When NaCN (Pnma, #62) is calculated with PET-OMat-S+D3(BJ) (machine-learned potential) (remark: doubtful: it relaxed to a cell whose proportions differ from the given one's by over 8%), the atomic volume is 22.9 Å³/atom.
We ran SCAN+rVV10 on Sn$_4$TeS$_7$ (P3m1, #156) and found that its atomic volume is 24.5 Å³/atom.
When Ca$_4$IrPt (C2/c, #15) is calculated with SevenNet-l3i5 (machine-learned potential), the atomic volume is 27.3 Å³/atom.
We ran r2SCAN on RuNi2Cu (R3m) and found that its atomic volume is 11.7 Å³/atom.
We ran SG4 on RbMg2Hg2As3 (Pmmm) and found that its atomic volume is 25.6 Å³/atom.
We ran r2SCAN on Ti$_3$GaN (P4/mbm, #127) and found that its atomic volume is 13.7 Å³/atom.
When Ir$_{12}$CoRu$_2$ (I4/m, #87) is calculated with PBEsol, the atomic volume is 13.7 Å³/atom.
When CsPbI$_3$ (Cmcm, #63) is calculated with r2SCAN, the atomic volume is 47.0 Å³/atom. Experimentally, CsPbI3 (Pnma) has a volume of 44.51 Å³/atom (295 K, diffraction).
When Y$_2$ScInN$_4$ (Pmm2, #25) is calculated with r2SCAN+D3(BJ), the atomic volume is 13.3 Å³/atom.
We ran MACE-MPA-0 (machine-learned potential) on VSnS$_4$ (Imma, #74) and found that its atomic volume is 21.6 Å³/atom.
We ran vdW-DF-cx on BiSbSSe$_2$ (Pm, #6) and found that its atomic volume is 26.5 Å³/atom.
We ran PBEsol on TaMoRuCo$_5$ (Amm2, #38) and found that its atomic volume is 11.8 Å³/atom.
We ran PBEsol on W2SiGe3 (Amm2) and found that its atomic volume is 14.8 Å³/atom.
When Pt$_2$PdCu$_3$ (P4/mmm, #123) is calculated with r2SCAN, the atomic volume is 13.4 Å³/atom.
We ran PBEsol on half-Heusler ErPdBi and found that its atomic volume is 24.4 Å³/atom.
We ran r2SCAN on AgCu$_4$Al$_3$ (P3m1, #156) and found that its atomic volume is 13.8 Å³/atom.
We ran HSE12s on Ta$_3$Nb$_2$Te$_4$ (Cm, #8) and found that its atomic volume is 21.3 Å³/atom.
We ran r2SCAN on K$_4$I$_3$Cl (Pm$\bar{3}$m, #221) and found that its atomic volume is 41.8 Å³/atom.
We ran PBEsol on FePtPd$_6$Ni$_8$ (Cmmm, #65) and found that its atomic volume is 12.4 Å³/atom.
When YNbSi (I4/mmm, #139) is calculated with PBEsol, the atomic volume is 20.0 Å³/atom.
We ran r2SCAN+D3(BJ)-ATM on Pd$_3$PtP$_2$Te$_6$ (P$\bar{3}$m1, #164) and found that its atomic volume is 22.9 Å³/atom.
We ran r2SCAN on VWSi4 (P4/mmm) and found that its atomic volume is 13.0 Å³/atom.
We ran rigid-ion Morse (force field) on BaSr$_2$O$_3$ (Immm, #71) and found that its atomic volume is 18.3 Å³/atom.
When Cu$_2$Au$_7$ (P$\bar{3}$1m, #162) is calculated with EAM (force field), the atomic volume is 15.9 Å³/atom.
When ScGeTe (P4/nmm, #129) is calculated with PBEsol, the atomic volume is 21.3 Å³/atom.
When TiPt$_2$ (Immm, #71) is calculated with MEAM (force field), the atomic volume is 15.5 Å³/atom.
We ran PBEsol on Co3Pd3Ni (R3m) and found that its atomic volume is 12.4 Å³/atom.
When RbMnVBr$_6$ (P312, #149) is calculated with r2SCAN, the atomic volume is 34.1 Å³/atom.
We ran TM on tetragonal Rh₂NiInB (P4/mmm) and found that its atomic volume is 13.0 Å³/atom.
When CdHg2C3N6 (C2/m) is calculated with PBEsol, the atomic volume is 13.7 Å³/atom.
We ran rigid-ion Morse (force field) on NdScO$_3$ (Pnma, #62) and found that its atomic volume is 13.0 Å³/atom. In the lab, it shows a volume of 12.91 Å³/atom (diffraction).
When PdNi3B2 (Fmm2) is calculated with PET-OMat-S (machine-learned potential), the atomic volume is 9.6 Å³/atom.